Computed values

zinc-blende CdTe (space group F-43m) by r2SCAN0 => calculated bandgap 2.6 eV; vs expt.: band gap 1.5 eV (bulk)
TaMoN (space group P4/nmm), O substituting for N, 1 in 8 by DFT (r2SCAN) => electronic density of states near the Fermi level (within about 0.4 eV) 0.264 states/eV per atom
WSiC2 (space group P3m1, trigonal), substitutional B impurity at the Si site (site 2 of 2), 1/8 substitution by DFT-PBE => electronic density of states near the Fermi level (within about 0.4 eV) 0.354 states/eV per atom
theta-TaN by DFT-PBE => volume 11 Å3/atom; vs expt.: volume 10.78 Å³/atom (diffraction)
Nb2V2CN3 (space group Imm2), neutral N vacancy (next to 3 Nb and 3 V), 32-atom cell by DFT (r2SCAN) (remark: doubtful) => electronic density of states near the Fermi level (within about 0.4 eV) 0.404 states/eV per atom
Na2Pt4Se3S3 (space group Cm, monoclinic) by DFT-PBE (remark: doubtful) => hole effective mass (harmonic mean over directions) 1.074 m_0
HgCdSTe (space group P-4m2), As substituting for S, 1 in 8 by DFT (r2SCAN) => substitutional energy 1.5 eV
Si3GeSn2 (space group P3m1, trigonal), neutral Ge self-interstitial, 24-atom supercell, elemental reference states by MACE-MPA-0 (machine-learned potential) => formation enthalpy 2.3 eV
zirconium titanium nitride ZrTiN2 (space group R-3m, rhombohedral), neutral Zr on the Ti site, 28-atom supercell, elemental reference states by MACE-MPA-0 (machine-learned potential) => formation enthalpy 0.2 eV
HfTaSi2 (space group P4/mmm), neutral Si vacancy (next to 4 Hf and 2 Ta), 32-atom cell by DFT (r2SCAN) => electronic density of states near the Fermi level (within about 0.4 eV) 0.438 states/eV per atom
zirconium tin sulfide ZrSnS4 (space group P2/m, monoclinic), nanosheet, 1 layer thick by PET-MAD-S 1.6+D3(BJ) (machine-learned potential) => cleavage energy Ecl 0.3 J/m2
zinc cadmium phosphide ZnCd3P8 (space group C222, orthorhombic) by PBE+D3 => ΔE_mix vs. I4122 CdP2 and I4122 ZnP2 4.769 meV per atom
hcp Tc (10-10) (space group P63/mmc, hexagonal), 14.1-Å-thick slab by r2SCAN+rVV10 (remark: doubtful: it includes the strain energy of another functional's geometry) => γ_surf 3.1 J/m2
InSc2N3 (space group P3m1), (11-20) surface, 6.9 Å film by hybrid DFT (HSE06) => calculated smallest direct gap 2.298 eV
TlBS3 (010) (space group P21/c, monoclinic), 17.6-Å-thick slab by DFT (LDA) (remark: doubtful: it includes the strain energy of another functional's geometry) => γ_surf 0.1 J/m2
Sb2AsNF (space group C2/m, monoclinic), neutral Sb vacancy (next to 3 N), cell size N_atoms = 30 by DFT (r2SCAN) => calculated energy gap between occupied and unoccupied states 0.000 eV
Ga2Al2As3Sb (11-20) (space group R3m, rhombohedral), 10.2-Å-thick slab by DFT-PBEsol => EA 4.4 eV
In2SeS (space group P-3m1), sheet, 3 layers by PBE+D3(BJ) (remark: doubtful) => EA 4.9 eV
Mg-Ag compound MgAg (space group R-3m, rhombohedral), (11-20) facet, 4.5-Å-thick slab by DFT (LDA) => electronic density of states near the Fermi level (within about 0.2 eV) 0.450 states/eV per atom
argutite (GeO2), neutral O vacancy, in the oxygen-rich limit, using a cell of 24 atoms by DFT (LDA) (remark: doubtful: it includes the strain energy of another functional's geometry) => formation enthalpy 5.3 eV
hafnium zirconium titanium silicide HfZrTi2Si8 (space group Cm, monoclinic), neutral Hf self-interstitial, cell size N_atoms = 24 by vdW-DF-cx (remark: doubtful: a label or description may not fit the structure that was computed) => electronic density of states near the Fermi level (within about 0.4 eV) 0.443 states/eV per atom
Ga2SbP (space group P-4m2) by DFT (r2SCAN) (remark: doubtful: it includes the strain energy of another functional's geometry) => ΔE_mix vs. F-43m GaSb and F-43m GaP 72.36 meV per atom
tantalum molybdenum boride TaMo2B6 (space group P6/mmm, hexagonal), neutral Ta vacancy, 36-atom supercell, elemental reference states by MACE-MPA-0 (machine-learned potential) => formation enthalpy 1.9 eV
TaMoS4 (space group P-6m2), As substituting for S (next to 3 Ta), 1 in 16 by optB86b-vdW => electronic density of states near the Fermi level (within about 0.4 eV) 0.366 states/eV per atom